With GGA-PBEsol, we obtain for tetragonal InNaTe2 (space group #140) a unit-cell edge length a of 8.204 angstrom, a lattice parameter c of 7.107 angstrom, a D_calc of 5.457 g/cm³ and a nearest-neighbor distance averaged over all atoms of 2.980 angstrom. Experimentally, it has a = 8.33 Å. Calculations on NaCl-type tin monoarsenide with DFT-LDA yield a bulk modulus B of 74 GPa. Calculations on rhombohedral ordered Sr0.2Ca0.8S (space group #166) with GGA-PBEsol yield an atomic volume of 23.2 Å³ per atom. Calculations on antiperovskite CCo3Mg with GGA-PBE yield an atomic volume of 10.7 Å³ per atom. Calculations on tetragonal Co3Ni3Sb2 (space group #99) (+0.5% uniaxial strain along [100]) with GGA-PBEsol yield an atomic volume of 12.3 Å³ per atom. With GGA-PBE, we obtain for Na2FeCdAs2 (space group P-4m2) (spins alternating (100) planes) a maximum atom-resolved spin moment of 2.978 Bohr magnetons. Calculations on Li2Sn (space group Fm-3m) (on the lattice of Mg2Sn) with r2SCAN+D3(BJ) yield a calculated band gap Eg of 0.00 eV. Calculations on trigonal Co2GePd2Si (space group #156) (-0.75% uniaxial strain along [0001]) with PET-OMat-S (machine-learned potential) (remark: doubtful: it relaxed to a cell whose proportions differ from the given one's by over 8%) yield a strain energy per atom of 0.104 meV atom⁻¹ and a uniaxial stress σ (positive in tension) of -0.271 GPa. Calculations on trigonal Cu2O4SnZn (space group #164) with r²SCAN (remark: doubtful: it includes the strain energy of another functional's geometry) yield a heat of formation of -0.98 eV/atom. Calculations on Cs3Cl2Br (space group Immm) (-2.4% uniaxial strain along [100]) with GGA-PBEsol yield a strain energy per atom of 0.990 meV atom⁻¹ and a uniaxial stress σ (positive in tension) of -0.280 GPa. With GGA-PBEsol, we obtain for rhombohedral ordered Hf0.2Ti0.8N (space group #166) (-2% biaxial strain in the (0001) plane) a unit-cell edge length a of 2.965 angstrom, a lattice parameter c of 37.43 angstrom, a D_calc of 7.692 g/cm³, a nearest-neighbor distance averaged over all atoms of 2.109 angstrom, a shortest Ti nearest-neighbour distance of 2.097 angstrom and a d_max from Ti to its first coordination shell of 2.105 angstrom. With MACE-MPA-0 (machine-learned potential), we obtain for trigonal Ag2Cu3Ni3Pd4 (space group #156) an elastic stiffness coefficient c11 of 224.2 GPa, an elastic stiffness coefficient c12 of 111.3 GPa, an elastic stiffness coefficient c13 of 82.61 GPa, an elastic stiffness coefficient c33 of 195.2 GPa and an elastic stiffness coefficient c44 of 15.45 GPa. Calculations on hexagonal ruthenium monoaluminide (space group #187) with GGA-PBEsol (remark: without LO-TO splitting) yield a highest Γ-point phonon frequency of 394 cm⁻¹. Calculations on orthorhombic AuITe2 (space group #51) (+1.2% biaxial strain in the (001) plane) with r²SCAN yield an atomic volume of 32.4 Å³ per atom. Experimentally, unstrained AuITe2 (Pmma) has a volume of 30.24 Å³/atom (diffraction). With GGA-PBE, we obtain for orthorhombic Co25Y4Zr (space group #65) a total magnetic moment per atom of 1.17 Bohr magnetons per atom. With r²SCAN, we obtain for orthorhombic lead scandium tantalum oxide (space group #38) a heat of formation of -2.58 eV/atom. With GGA-PBEsol, we obtain for orthorhombic CoFeMnNi (space group #47) a heat of formation of 0.04 eV/atom. With GGA-PBEsol, we obtain for Nd2AlGaO6 (space group R-3) (-1.5% biaxial strain in the (0001) plane) a maximum atom-resolved spin moment of 2.830 Bohr magnetons, a strain energy per atom of 6.798 meV atom⁻¹ and an average in-plane normal stress (+ tensile, − compressive) of -6.399 GPa. Calculations on Ni4FeRu3 (space group R-3m) (at 2.5 GPa) with RPBE yield an atomic volume of 12.4 Å³ per atom. Calculations on SnGe3Si2N8 (space group Imm2) (+1% biaxial strain in the (001) plane) with GGA-PBE yield a calculated band gap Eg of 2.06 eV. Calculations on double perovskite Ba2MgWO6 (space group Fm-3m) (+0.8% biaxial strain in the (001) plane) with optB88-vdW yield an atomic volume of 13.7 Å³ per atom. As measured, unstrained Ba2MgWO6 (Fm-3m) has a volume of 13.32 Å³/atom (diffraction). Calculations on rhombohedral C6Co12Gd (space group #166) with PBE+U yield a unit-cell edge length a of 9.299 angstrom and a lattice parameter c of 7.262 angstrom. Calculations on a nanosheet of NbS4W (+1% biaxial strain in its plane) with GGA-PBEsol yield a workfunction of 5.97 eV. With GGA-PBE, we obtain for monoclinic H2NiO5S (space group #15) (+2% uniaxial strain along [001], other dimensions held) (remark: doubtful) an electron effective mass m* of 4.67 m_0. With GGA-PBEsol, we obtain for tetragonal barium aluminum tantalate (space group #123) (+2% biaxial strain in the (001) plane, other dimensions held) (remark: doubtful) an electron effective mass m* of 0.43 m_0. With GGA-PBEsol, we obtain for monoclinic NOTa (space group #12) (-0.8% uniaxial strain along [100]) an electron effective mass m* of 1.10 m_0. With BLYP, we obtain for rhombohedral CoCuSi4 (space group #166) (+4.5% biaxial strain in the (0001) plane) a density of electronic states g(E) within roughly 0.2 eV on either side of the Fermi level of 0.364 states/eV per atom, a strain energy per atom of 31.95 meV atom⁻¹ and an average in-plane normal stress (+ tensile, − compressive) of 7.465 GPa. With MACE-MPA-0 (machine-learned potential), we obtain for cubic lithium hydride (space group #225) (+3% uniaxial strain along [110], other dimensions held) (remark: without LO-TO splitting) a highest Γ-point phonon frequency of 680 cm⁻¹. As measured, unstrained LiH (Fm-3m) has a highest zone-centre phonon of 592 cm⁻¹ (zone-centre TO phonon). Calculations on rhombohedral CuGeMgO6Sn (space group #146) with TPSS yield a total magnetic moment per atom of 0.10 Bohr magnetons per atom. With GGA-PBE, we obtain for tetragonal HfO6SrTi2 (space group #123) a unit-cell edge length a of 3.905 angstrom, a lattice parameter c of 7.705 angstrom, a D_calc of 6.471 g/cm³ and a nearest-neighbor distance averaged over all atoms of 2.076 angstrom. Calculations on RuFe6 (space group C2/m) with DFT-LDA (remark: doubtful: it includes the strain energy of another functional's geometry) yield a heat of formation of 0.10 eV/atom. Calculations on TaMo3S8 (space group P-6m2) (+3% uniaxial strain along [0001]) with r2SCAN+D3(BJ) yield a density of electronic states g(E) within roughly 0.4 eV on either side of the Fermi level of 0.165 states/eV per atom, a strain energy per atom of 2.334 meV atom⁻¹ and a uniaxial stress σ (positive in tension) of 1.223 GPa.